DFT results

r2SCAN+rVV10 gives V3Co [Pm-3n] a formation energy of -0.16 eV per atom.
r2SCAN+rVV10 predicts that AgCuHgSiS4 [Pc] has a cell volume per atom of 20.4 A^3/atom.
DFT (r2SCAN) predicts that the (110) face of Ti2VPd [P4/mmm] has a surface formation energy of 1.97 J/m^2.
r2SCAN+U gives VP2O6 [C2/c] a total magnetic moment per atom of 0.00 μB per atom.
DFT (r2SCAN) predicts that Y3GaO [Cmcm] has a formation energy of -1.58 eV per atom.
r2SCAN+rVV10 predicts that the (010) surface of PbSe [Cmcm] has a surface formation energy of 0.25 J/m^2.
PBEsol, with HSE06's band energies gives Ca3SnTe4 [P4/mmm] a relative contribution of acoustic phonons to the resistivity for conduction electrons, to the nearest 5 per cent of 0.00 %, an electron transport relaxation time τe of 12 fs, a best-axis electron mobility from a full-matrix-element calculation of 230 cm²/Vs, a magnitude of the thermoelectric power α for electron doping of 10¹⁸ cm⁻³ within that model of 360 μV K⁻¹, an electron density-of-states effective mass (HSE06) of 0.41 mₑ and a ρ_acoustic/ρ_total for holes, to the nearest 5% of 5 %.
DFT (r2SCAN) gives the (301) face of Fe8Ir [I4/mmm] a surface formation energy of 2.54 J/m^2.
hybrid DFT (HSE06) predicts that KTaCl6 [C2/c] has a calculated Eg of 3.87 eV.
DFT (r2SCAN) predicts that Dy3Pd2Ge3 [Cmcm] has a mass density of 9.42 g/cm^3, a decomposition energy ΔEd (compound minus competing phases) of 8 meV atom⁻¹ and a total density of states (TDOS) at EF of 0.28 per eV per atom.
DFT (r2SCAN) predicts that La2Rh [Pnma] has a cell volume per atom of 28.4 A^3/atom.
DFT (r2SCAN) gives Ti3NbC4 [Cmmm] a calculated Eg of 0.00 eV.
r2SCAN+U gives ZnCoFe4O8 [F-43m] a phonon mean free path at 50% cumulative lattice thermal conductivity at 300 K (BTE, r2SCAN+U) of 187.2 nm, a Γ_4ph/Γ_total of heat-carrying phonons at 300 K (r2SCAN+U, BTE) of 4.6 % and a fraction of bulk lattice thermal conductivity retained at a grain size of 50 nm (300 K, r2SCAN+U) of 30.8 %.
DFT (r2SCAN) gives inverse Heusler Co2FeAl [F-43m] a maximum on-site magnetic moment of 2.56 μB, a saturation magnetic polarisation Js of 1.45 T, an abs((N_↑ − N_↓)/(N_↑ + N_↓)) at EF of 54 % and an energy gain of the FM state over the most stable alternative spin configuration of 93 meV per magnetic atom. In experiments on Co2FeAl (Fm-3m), the saturation magnetisation is 1.23 T (bulk). In experiments on CoFe0.5Al0.5 (Pm-3m), the ordered moment is 2.68 μB (film, 10 nm, for Fe, 300 K, XMCD sum rules).
r2SCANh gives Ti2SnO6 [P-31m] a calculated minimum direct band gap of 3.77 eV, a calculated band gap with SOC of 3.29 eV, a mass density of 5.38 g/cm^3 and a decomposition energy ΔEd (compound minus competing phases) of 48 meV atom⁻¹.
DFT (r2SCAN) gives the (210) face of ordered inverse spinel MgGa2O4 [P4122] a surface formation energy of 1.65 J/m^2.